| compound | symmetry | system | method | remark | result | experimental value |
|---|---|---|---|---|---|---|
| monoclinic AlBNP | #8 | - | r²SCAN | doubtful: it includes the strain energy of another functional's geometry | formation energy -0.46 eV per atom | - |
| trigonal CdMnS₂ | #156 | on the lattice of CdMnSe2 | GGA-PBE | - | largest spin moment on one atom 4.410 μB | - |
| orthorhombic YScAlN₃ | #44 | - | GGA-PBEsol | doubtful | mean electron effective mass 0.28 electron masses | - |
| trigonal Ga₂AlSbAs₂ | #156 | - | PET-OMAD-S (machine-learned potential) | without LO-TO splitting | highest zone-center phonon frequency 354 cm⁻¹ | - |
| trigonal Al₄TeSeS₂ | #156 | - | rVV10 | without LO-TO splitting | highest zone-center phonon frequency 447 cm⁻¹ | - |
| TiBO3 | R-3c | on the lattice of LuBO3 | RPBE+U | - | calculated band gap 0.00 eV | - |
| orthorhombic IrPtCu₉Al | #44 | - | MACE-MPA-0 (machine-learned potential) | - | shear modulus (Hill average) 47.98 GPa; Young's modulus (Hill average) 129.9 GPa | - |
| monoclinic CdMnSe₂ | #6 | +3% biaxial strain in the (100) plane | r²SCAN | - | mean electron effective mass 0.16 electron masses | - |
| monoclinic In₂GaAlSe₆ | #8 | - | GGA-PBEsol | - | mean electron effective mass 0.15 electron masses | - |
| trigonal AgNi | #156 | - | WC | - | calculated band gap 0.00 eV | - |
| Sb₂SeTe₂ | - | atomically thin sheet, -1.5% biaxial strain in its plane | GGA-PBEsol | - | mean distance to the nearest neighbour 2.922 Å; height between the outermost atoms 7.334 Å; shortest distance from Sb to its first shell of neighbours 2.789 Å; longest distance from Sb to its first shell of neighbours 3.121 Å | - |
| orthorhombic NaCdHBr₂ | #47 | on the lattice of NaZnHBr2 | GGA-PBEsol | - | hole mass (harmonic mean over directions) 0.716 m_e | - |
| monoclinic Zr₂Ti₂NbN₅ | #12 | -1% biaxial strain in the (001) plane | PET-MAD-S 1.6 (machine-learned potential) | - | energy relative to the unstrained cell 2.914 meV/atom; mean in-plane stress, positive in tension -4.390 GPa | - |
| orthorhombic Cd₃SnS₄ | #65 | - | PBEsol+D3(BJ) | doubtful: it includes the strain energy of another functional's geometry | formation energy -0.63 eV per atom | - |
| cubic perovskite lead titanium oxide | - | at 2.5 GPa | GGA-PBE | - | lattice constant a 3.950 Å; density 8.165 g/cm³; mean distance to the nearest neighbour 2.139 Å; shortest distance from Pb to its first shell of neighbours 2.793 Å; longest distance from Pb to its first shell of neighbours 2.793 Å; change in volume -1.397 % | PbTiO3 (P4mm) at ambient pressure: density 7.9 g/cm³ (single crystal); PbTiO3 (cubic, Pm-3m) at ambient pressure: a = 3.97 Å |
| trigonal Ga₅Al₅C₆N₂ | #156 | - | MACE-MPA-0 (machine-learned potential) | - | volume 11.9 Å³ per atom | - |
| orthorhombic MgAg₂SiS₄ | #31 | - | GGA-PBE | - | transverse speed of sound in a polycrystal 2.166 km/s; elastic Debye temperature 258.5 K | - |
| monoclinic Ga₇AlP₃As₅ | #8 | - | PET-OMAD-S (machine-learned potential) | - | formation energy -0.35 eV per atom | - |
| anatase titania | #141 | +1.6% biaxial strain in the (100) plane | r²SCAN | - | hole mass (harmonic mean over directions) 1.511 m_e; energy relative to the unstrained cell 5.139 meV/atom; mean in-plane stress, positive in tension 4.625 GPa | unstrained TiO2 (anatase, I41/amd): hole mass 0.8 m_e |
| Ag2CuSn | Pm | - | SevenNet-0 (machine-learned potential) | - | formation energy 0.02 eV per atom | - |
| rhombohedral Sc₃AlO₆ | #146 | on the lattice of AlIn3O6 | GGA-PBE | - | mean distance to the nearest neighbour 2.049 Å; mean distance from the Sc site to its 6 nearest neighbours 2.193 Å | - |
| trigonal Ge₂AsScO₅ | #156 | - | rev-vdW-DF2 | - | density 4.357 g/cm³; mean distance to the nearest neighbour 1.996 Å; lattice constant a 3.279 Å; lattice constant c 14.13 Å; mean distance from the As site to its 3 nearest neighbours 2.065 Å | - |
| Li2RhGa | F-43m | - | optB88-vdW | without LO-TO splitting | highest zone-center phonon frequency 421 cm⁻¹ | - |
| orthorhombic K₂FeSi₂O₆ | #20 | - | PBE+U | - | calculated gap between filled and empty bands at the mesh's k-points, which can be wider than the band gap (0 if under 0.1 eV) 2.67 eV | - |
| tetragonal Hf₂Au | #139 | - | PET-OMAD-S (machine-learned potential) | - | volume 19.8 Å³ per atom | volume 20.19 Å³/atom (diffraction) |
| NiAs-type manganese antimonide | - | on the lattice of MnBi | GGA-PBEsol | - | mean distance to the nearest neighbour 2.815 Å; mean distance from the Sb site to its 6 nearest neighbours 2.816 Å | - |
| rhombohedral NbVC₂ | #166 | - | GGA-PBE | - | density of states within about 0.2 eV of the Fermi level 0.447 states/eV per atom; mean Fermi velocity 4.700 10⁵ m/s | - |
| TiMoS4 | P-6m2 | on the lattice of ZrMoS4 | PBE+D3(BJ) | doubtful | density of states within about 0.2 eV of the Fermi level 0.247 states/eV per atom | - |
| Zn₄Se₃Te | - | atomically thin sheet | GGA-PBE | doubtful | electron affinity 3.86 eV | - |
| orthorhombic NiAuSn₈ | #21 | -1% biaxial strain in the (001) plane | GGA-PBE | - | volume 24.9 Å³ per atom | - |
| trigonal BAl₅N₅P | #156 | +2.4% uniaxial strain along [0001] | GGA-PBEsol | - | mean electron effective mass 0.64 electron masses | - |
| Sn2OH2 | C2/m | +0.75% biaxial strain in the (010) plane | rev-vdW-DF2 | - | volume 17.2 Å³ per atom | - |